DFT results

AlGa3O6 (R3, No. 146), (0001) in-plane biaxial strain of -3%; HSE06@PBE; computed smallest direct gap 5.192 eV [experimental value: Al0.5Ga1.5O3 (alloy, monoclinic beta, C2/m): band gap = 5.15 eV (film, XPS energy loss onset)]
Pt5Fe4Mn (P2/m, No. 10); MACE-MPA-0 (machine-learned potential) (remark: not the ground state); enthalpy of formation -0.25 eV atom⁻¹
ε-InSe (P-6m2, No. 187); PBE+D3(BJ); atomic volume 29.0 Å^3/atom
GaAlSb2 (P3m1); PET-MAD-S 1.6 (machine-learned potential); second-order elastic constant C44 23.72 GPa
delta-NbN; DFT (LDA); VRH Poisson's ratio 0.318; longitudinal wave speed c_L in a polycrystal 7.930 km s⁻¹; speed of sound (shear waves, polycrystal) 4.095 km s⁻¹; elastic Debye temperature θ_D 625.3 K [experimental value: Poisson's ratio = 0.26 (sound velocity), Debye temperature = 363 K (calorimetric, heat capacity); NbN (hexagonal epsilon-NbN, P63/mmc): longitudinal speed of sound = 8.77 km/s (ceramic, 300 K, ultrasonic interferometry), transverse speed of sound = 4.91 km/s (ceramic, 300 K, ultrasonic interferometry)]
CSi3 (P-4m2, No. 115), shear strain of +2.25% between the [100] and [001] directions; DFT (LDA); average DOS within approximately ±0.2 eV of the Fermi level 0.145 states/eV per atom
NbTaLi2O6 (C2, No. 5), ε_[010] = +3.6%, uniaxial; HSE06@PBE; computed bandgap energy 5.72 eV
InCuF4 (C2/m, No. 12); DFT-PBEsol; frequency of the lowest Γ-point optical mode (negative values denote imaginary frequencies) 25.84 1/cm